Computed values

compound; space group; case; expt.; functional; remark; ω_max(Γ) [1/cm]
trigonal YScInN3; P3m1; -; -; MACE-MPA-0 (machine-learned potential); without LO-TO splitting; 549
orthorhombic SnGeTe4; Cmmm; -; -; MACE-MPA-0 (machine-learned potential); "doubtful: it relaxed to a cell whose proportions differ from the given one's by over 8%; without LO-TO splitting"; 121
orthorhombic Cu3SbP2Cl2; Fmm2; -; -; PET-OMAD-S (machine-learned potential); without LO-TO splitting; 409
orthorhombic GeZrO4; Cmmm; +2% uniaxial strain along [010], other dimensions held; unstrained GeZrO4 (I41/a): highest zone-centre phonon = 802 cm⁻¹ (powder, Raman spectroscopy); GGA-PBEsol; without LO-TO splitting; 759
cuprite Cu2O; -; +3% shear strain between [001] and [110]; unstrained Cu2O (Pn-3m): highest zone-centre phonon = 79 meV (Γ4- (Γ15-) mode); GGA-PBE; without LO-TO splitting; 612
SnZnTe2; R-3m; -; -; MACE-MPA-0 (machine-learned potential); without LO-TO splitting; 125
HfTe2I2; -; atomically thin sheet; -; GGA-PBEsol; without LO-TO splitting; 220
MgS2; R-3m; started as C2/m; -; GGA-PBE; without LO-TO splitting; 495
cubic NaPtInPb; F-43m; -; -; PET-OMat-S (machine-learned potential); without LO-TO splitting; 200
hexagonal ZrTiN2; P-6m2; +0.75% biaxial strain in the (0001) plane; -; PET-MAD-S 1.6 (machine-learned potential); without LO-TO splitting; 669
rhombohedral LaAgO2; R-3m; +2% uniaxial strain along [0001], other dimensions held; -; PET-OMAD-S (machine-learned potential); without LO-TO splitting; 536
rhombohedral FeCoNi2; R-3m; -; -; SevenNet-l3i5 (machine-learned potential); without LO-TO splitting; 327